Computed values

[r2SCAN] Al3AuLa (I4mm): volume per atom = 20.9 Å3/atom
[r2SCAN+rVV10] HgZn2S3 (Cc): volume per atom = 21.2 Å3/atom
[r2SCAN] cation-ordered orthorhombic zinc titanium nitride: volume per atom = 12.0 Å3/atom
[r2SCAN] LaAcGa2O6 (R32): volume per atom = 12.1 Å3/atom
[PBE] BiLiSrTe (I4/mmm): volume per atom = 30.2 Å3/atom
[r2SCAN] sulvanite-type Cu3TaS4 (P-43m): volume per atom = 20.7 Å3/atom
[r2SCAN+rVV10] tetragonal LiO2Y: volume per atom = 12.6 Å3/atom; vs experiment: LiO2Y (P21/c): volume 12.87 Å³/atom (diffraction)
[HSE06] PtGeS (Pca21): volume per atom = 16.9 Å3/atom
[r2SCAN] ordered Mg0.5Cd0.5S2C2N2 (I-4): volume per atom = 20.0 Å3/atom
[r2SCAN] AsLiO7P2 (P1): volume per atom = 12.0 Å3/atom
[r2SCAN+rVV10] AsIn3SSe2 (R3m): volume per atom = 26.7 Å3/atom
[r2SCAN] NaBO2 (R-3c): volume per atom = 17.4 Å3/atom
[PBEsol] AsSiZr (P4/nmm): volume per atom = 17.6 Å3/atom
[r2SCAN] Br4Cs2Mg (Fd-3m): volume per atom = 43.6 Å3/atom
[r2SCAN] Sc2GeB2 (P-6m2): volume per atom = 13.7 Å3/atom
[r2SCAN] Li5As2 (R-3m): volume per atom = 16.0 Å3/atom
[HSE06] ZnSeO3 (Pnma): volume per atom = 11.6 Å3/atom; vs experiment: ZnSeO3 (Pbca): volume 13.40 Å³/atom (diffraction)
[r2SCAN+rVV10] CsAgF6 (R-3): volume per atom = 16.6 Å3/atom
[r2SCAN] B2LuRh3 (P6/mmm): volume per atom = 12.9 Å3/atom
[r2SCAN] La2N4Ru (I4/mmm): volume per atom = 13.8 Å3/atom
[r2SCAN+rVV10] As4Ge3 (P-43m): volume per atom = 22.9 Å3/atom
[PBEsol] H4Ir2Mg3 (Cmmm): volume per atom = 10.7 Å3/atom
[r2SCAN] Mg2Ag2Al (I4mm): volume per atom = 17.8 Å3/atom
[r2SCAN] PdSiS (P213): volume per atom = 16.4 Å3/atom
[r2SCAN] CoZr2 (I4/mcm): volume per atom = 18.4 Å3/atom; vs experiment: volume 18.62 Å³/atom (diffraction)
[r2SCAN] MgPdSi (F-43m): volume per atom = 17.4 Å3/atom
[r2SCAN] P2Th (P2_1/m): volume per atom = 22.8 Å3/atom
[r2SCAN] GaPaRu2 (Fm-3m): volume per atom = 17.1 Å3/atom
[r2SCAN+rVV10] Bi2InNa (P4/mmm): volume per atom = 28.3 Å3/atom
[r2SCAN+rVV10] BaF6Mg2 (P4/mmm): volume per atom = 14.3 Å3/atom
[r2SCAN+rVV10] In5Sb (P-42m): volume per atom = 26.6 Å3/atom
[r2SCAN] BaPd3Zn2 (P6/mmm): volume per atom = 19.2 Å3/atom